Computed values

We ran B3LYP on CuAu-I-type GaSb0.5As0.5 (1/1 SL) and found that its theoretical E_gap is 0.9 eV. When GaSb0.5As0.5 (alloy, F-43m) is measured, the band gap is 0.81 eV.
When AlGaN2 [Pca21] (2 + 2 superlattice) is calculated with HSE06@PBE, the theoretical E_gap is 4.1 eV.
When a two-dimensional crystal of ordered In0.5Ga0.5Te (two stacked monolayers, same orientation, tellurium over hollow sites) is calculated with HSE06@PBE, the theoretical E_gap is 1.4 eV.
When Zn2SeTe [P3m1] is calculated with WC, the theoretical E_gap is 0.3 eV. In the lab, ZnSe0.5Te0.5 (alloy, F-43m) shows a band gap of 2.3 eV.
We ran HSE06 on a sheet of WSeTe (two layers, turned 180°, Se over a hollow) and found that its theoretical E_gap is 1.3 eV.
We ran PBE+D3(BJ) on a two-dimensional crystal of indium monoselenide (bilayer, 180° twist, Se on top of Se) and found that its theoretical E_gap is 1.3 eV.
When a two-dimensional crystal of tungsten diselenide (two monolayers stacked with a 180° twist, selenium over hollow sites) is calculated with HSE06@PBE, the theoretical E_gap is 2.0 eV.
When Cd2TeSe [C2/m] is calculated with PW91, the theoretical E_gap is 0.0 eV.
When WMo3 [P4/mmm] is calculated with PBE+SOC, the theoretical E_gap is 0.0 eV.
When ordered In0.5Al0.25Ga0.25As0.5P0.5 [#25] (1/1 SL) is calculated with GW (G₀W₀@PBE), the theoretical E_gap is 1.3 eV.
When Cd2PCl [#156] is calculated with vdW-DF-cx, the theoretical E_gap is 0.0 eV.
When AuLiB2C2 [#164] is calculated with vdW-DF-cx, the theoretical E_gap is 0.0 eV.
When ordered Al0.5Ga0.5P0.5As0.5 [#25] (1/1 SL) is calculated with GW (G₀W₀@PBE), the theoretical E_gap is 1.8 eV.
When ordered Sn0.5Ge0.25Si0.25 [#115] is calculated with HSEsol (remark: doubtful: the step to a band edge, which was taken from another method's bands, may not hold here), the theoretical E_gap is 0.5 eV.
We ran HSE06@PBE on yttrium niobate [#13] and found that its theoretical E_gap is 5.4 eV. Experiment gives YNbO4 (monoclinic fergusonite, C2/c) a band gap of 4.55 eV (powder, UV-vis diffuse reflectance).
We ran r2SCAN on hcp cobalt [#194] and found that its theoretical E_gap is 0.0 eV. Experimentally, it has a band gap of 0 eV (a metal, no gap).